optB88-vdW gives ordered ZrSe0.5Te1.5 (P3m1) (remark: doubtful) a DOS near EF (about ±0.2 eV) of 0.238 states/eV per atom. PBEsol predicts that face-centered cubic Au (-0.8% biaxial strain in the (001) plane) has a volume per atom of 17 Å³/atom. Measurements on unstrained Au (Fm-3m) find a volume of 16.96 Å³/atom (diffraction).